DFT results

SSe3Sn6Te2 in C2/m, under biaxial strain of +1.2% in the (001) plane
functional: DFT (r2SCAN)
E_strain: 2.032 meV/atom
half-trace of the in-plane stress tensor (compression negative): 0.972 GPa

Li2AuSn in F-43m
functional: PET-MAD-S 1.6 (machine-learned potential)
volume per atom: 17 Å³/atom
experiment: volume = 16.68 Å³/atom (diffraction)

CdS2Zn in P-4m2
functional: DFT (LDA)
volume per atom: 21 Å³/atom

Ag2MgSiTe4 in Fmm2
functional: PBEsol+D3(BJ)
remark: doubtful: it includes the strain energy of another functional's geometry
energy difference ΔE with respect to the I-4 ordered configuration: 6.947 meV/atom